First-principles data

r²SCAN predicts that monoclinic MgZnCd5Te7 (space group Cm) has an average volume per atom of 34.0 Å^3/atom.
r²SCAN gives orthorhombic Ba2Mn2FeCoP4 (space group C222) (at 9 GPa) an average volume per atom of 16.6 Å^3/atom.
mBEEF predicts that tetragonal HfTiPdCu (space group P4mm) has an average volume per atom of 15.8 Å^3/atom.
r²SCAN predicts that tetragonal ZrHfZn (space group I4mm) has an average volume per atom of 20.0 Å^3/atom.
HSE gives gamma-germanium(IV) nitride (+1% uniaxial strain along [001]) an average volume per atom of 9.9 Å^3/atom.
PET-OMAD-S (machine-learned potential) gives orthorhombic iron ditelluride (at 4.5 GPa) an average volume per atom of 19.8 Å^3/atom. Measurements on FeTe2 (Pnnm) at ambient pressure find a volume of 21.44 Å³/atom (diffraction).
DFT-LDA predicts that VRu3 (space group Pm-3m) has an average volume per atom of 13.0 Å^3/atom.
AM05 gives orthorhombic ordered Cs0.5Rb0.5CN (space group Pmm2) an average volume per atom of 29.7 Å^3/atom.
GGA-PBEsol gives cubic CoGaSn (space group F-43m) an average volume per atom of 16.7 Å^3/atom.
r²SCAN predicts that tetragonal ZrLiAg (space group P4/nmm) has an average volume per atom of 18.9 Å^3/atom.
HSE gives Nb2GaC MAX phase (space group P63/mmc) (+1.5% biaxial strain in the (0001) plane) an average volume per atom of 14.5 Å^3/atom.
r2SCANh gives SiSn (space group P63mc) (+2% biaxial strain in the (0001) plane) an average volume per atom of 27.9 Å^3/atom.